Simulation summary

* orthorhombic YZn3 in No. 62: DFT-HSE06 (remark: doubtful: it includes the strain energy of another functional's geometry) heat of formation -0.38 eV per atom [experiment: formation enthalpy -158.2 kJ/mol (powder, 298 K, zinc vapour pressure by dew point)]
* (1 0 1)-oriented tetragonal Ta3WRu2 surface in No. 123, thickness t = 6.0 Å: DFT-r2SCAN E_vac − E_F 4.26 eV
* monoclinic Ta5C2N3 in No. 8, niobium-for-tantalum substitution (site 5 of 5), on 1 of 15 sublattice sites: r²SCAN-L density of states N(E) averaged over approximately E_F ± 0.4 eV 0.473 states/eV per atom
* InGaAl3P5 in Imm2: DFT-HSE06 calculated VBM–CBM gap 2.23 eV
* Hf2ZnC in P63/mmc, P substituting for C, 1 in 8: DFT-HSE06 (remark: doubtful: it includes the strain energy of another functional's geometry) substitution energy 0.56 eV
* Ti5Ni3 in P4/mmm, (110) surface, 10.5 Å film: HISS calculated VBM–CBM gap 0.00 eV
* monoclinic Ba2SO5 in No. 5: DFT (LDA) hole effective mass (harmonic mean over directions) 1.757 mₑ
* (11-20)-oriented hexagonal Hf4AuC2P surface in No. 187, thickness t = 8.3 Å: DFT-r2SCAN calculated VBM–CBM gap 0.00 eV
* monoclinic CdSbO2Cl in No. 11: DFT-PBEsol heat of formation -1.28 eV per atom
* Na4AgI5 in R-3m, neutral Na vacancy (site 2 of 2), 30-atom cell, from the pure elements: PET-OMat-S (machine-learned potential) formation enthalpy 2.39 eV
* tetragonal ZnV2O4 in No. 141, lead-for-zinc substitution, on 1 of 4 sublattice sites: MS0 (remark: not the ground state) density of states N(E) averaged over approximately E_F ± 0.4 eV 0.324 states/eV per atom, spin polarization around the Fermi energy 99.99 %, net spin magnetic moment per cell 16 Bohr magnetons, maximum spin magnetic moment on a single atom 1.938 Bohr magnetons
* Sn4SSe7, sheet: SCAN+rVV10 (remark: doubtful) electron affinity χ 5.26 eV